MnPd5 (Cmmm)
functional: MACE-MPA-0 (machine-learned potential)
remark: without LO-TO splitting
highest-frequency Γ mode without LO–TO splitting: 196 1/cm

C2H2N2S2 (Pbca), at 4.5 GPa
functional: r²SCAN+D3(BJ)-ATM
volume: 11.5 Å^3/atom
experiment: C2H2N2S2 (Pbca) at ambient pressure: volume 14.53 Å³/atom (296 K, diffraction)

Pb4ZnS4Se (R3m)
functional: HSE06
calculated E_gap: 1.37 eV

PbNb8 (I4/mmm)
functional: r²SCAN
elastic modulus C33: 235.2 GPa
elastic modulus C44: 46.27 GPa
νH: 0.408
polycrystalline longitudinal elastic wave velocity vl: 4.650 km s⁻¹
transverse acoustic velocity vT in polycrystalline form: 1.833 km s⁻¹
ΘD (elastic): 232.8 K

TaHfBa2O6 (P4/mmm), +1% biaxial strain in the (110) plane
functional: MACE-MPA-0 (machine-learned potential)
E(ε) − E(0): 2.682 meV per atom
average in-plane normal stress (+ tensile, − compressive): 2.894 GPa

In3AlP2As2 (Cmm2)
functional: GW (G₀W₀@HSE06)
calculated minimum vertical band gap: 1.642 eV

Cd3Mg3S4Se2 (P3m1)
functional: PBEsol
density ρ: 3.883 g/cm³
⟨dNN⟩: 2.510 Å
a-axis length: 4.136 Å
unit-cell parameter c: 20.09 Å
mean bond length between the Cd site and its 4 nearest neighbours: 2.546 Å

ScSb2O4Cl (P4/mmm)
functional: r²SCAN
mh* (harmonic average over directions): 0.739 m0
Hill-averaged shear modulus GH: 52.83 GPa
Young's modulus (Voigt–Reuss–Hill average): 133.2 GPa
elastic modulus C11: 211.1 GPa
elastic modulus C12: 128.7 GPa

Ag2Te (Cmcm)
functional: OFR2
volume: 25.5 Å^3/atom
experiment: Ag2Te (P21/c): volume 22.58 Å³/atom (295 K, diffraction)

NiMo3W2 (Cm)
functional: HSE06
calculated E_gap: 0.00 eV

La4Ga3FeO12 (P-1)
functional: rMS-RPBEl
largest atomic spin magnetic moment: 4.058 Bohr magnetons

Al2YLaO6 (P-3m1)
functional: MACE-MPA-0 (machine-learned potential)
remark: without LO-TO splitting
highest-frequency Γ mode without LO–TO splitting: 840 1/cm

Li6PO5Cl (F-43m)
functional: BEEF-vdW
photon energy at which the absorption coefficient reaches 10 μm⁻¹: 6.767 eV
power reflection coefficient at 589 nm: 6.484 %
index of refraction n for 589 nm light: 1.683
k at 589 nm: 0.000
index of refraction n for 193 nm light: 2.047
k at 193 nm: 0.112

GaMnTiC (P-6m2)
functional: PBEsol+DMFT
calculated E_gap: 0.00 eV

BeCd2Se2Te (P3m1), on the lattice of BeZn2Se2Te
functional: HSE06
calculated E_gap: 2.39 eV

TiSr4Ba2O8 (I4/mmm)
functional: HSE06
calculated E_gap: 3.99 eV

TiLiSe2 (P-3m1), at 4 GPa
functional: PBEsol
volume: 16.7 Å^3/atom

perovskite ZnKF3 (Pm-3m), -1.2% biaxial strain in the (110) plane
functional: GW (G₀W₀@PBE)
calculated minimum vertical band gap: 9.140 eV

Al5Ni4Ti (P4/mmm), +1% biaxial strain in the (001) plane
functional: HSE12
N(E) within ~0.2 eV of EF: 0.242 states/eV per atom

Al2Ga4P3As3 (Pm)
functional: r²SCAN+D3(BJ)
remark: doubtful
average electron effective mass: 0.21 m0

Bi2Ba2O7 (C2/m)
functional: MS2
average electron effective mass: 0.62 m0

ordered ZnInAsSe0.5S0.5 (Pm), +3.38% shear strain between [100] and [010]
functional: r²SCAN
photon energy at which the absorption coefficient reaches 10 μm⁻¹: 2.394 eV
power reflection coefficient at 589 nm: 28.55 %
index of refraction n for 589 nm light: 3.272
k at 589 nm: 0.257
index of refraction n for 193 nm light: 1.756
k at 193 nm: 2.222

Ga2MnSbO8 (Cmmm), at 10 GPa
functional: r²SCAN+rVV10
N(E) within ~0.4 eV of EF: 0.226 states/eV per atom
spin polarization near the Fermi level: 75.57 %
largest atomic spin magnetic moment: 2.322 Bohr magnetons

Mo2VSe6 (P-31m)
functional: r²SCAN
N(E) within ~0.2 eV of EF: 0.340 states/eV per atom

Co3Si (P6_3/mmc), -3% uniaxial strain along [1-100]
functional: HSE06
N(E) within ~0.2 eV of EF: 0.478 states/eV per atom
E(ε) − E(0): 12.13 meV per atom
uniaxial stress (tension positive): -13.29 GPa

Ba4Ta2O9 (P63/m), +2.4% uniaxial strain along [1-100], other dimensions held
functional: r²SCAN
remark: without LO-TO splitting
highest-frequency Γ mode without LO–TO splitting: 788 1/cm

Cs2GeI4 (I4/mmm)
functional: r²SCAN
remark: without LO-TO splitting
highest-frequency Γ mode without LO–TO splitting: 88 1/cm

MoSn3Te8 (P3m1)
functional: rev-vdW-DF2
density ρ: 6.704 g/cm³
⟨dNN⟩: 2.948 Å
a-axis length: 4.125 Å
unit-cell parameter c: 24.76 Å
mean bond length between the Te site and its 3 nearest neighbours: 2.952 Å

Cd2HgZnTe4 (Cm)
functional: HSE06
a-axis length: 15.14 Å
lattice parameter b: 4.560 Å
unit-cell parameter c: 7.917 Å
density ρ: 6.175 g/cm³
⟨dNN⟩: 2.753 Å
lattice parameter β (conventional cell): 99.91 deg

ordered Mg0.5Zn0.5Pt3 (Fm-3m), -1.6% biaxial strain in the (111) plane
functional: PET-OMAD-S (machine-learned potential)
volume: 14.5 Å^3/atom

RuTiSr4O8 (Cmmm)
functional: PBEsol
enthalpy of formation: -2.70 eV atom⁻¹

Au3Co3Fe (Cm), +1.5% uniaxial strain along [100]
functional: HSE06
remark: doubtful: the cells may be in different spin or electronic states, so their differences needn't come from the stated change
net magnetization: 1.35 μB/atom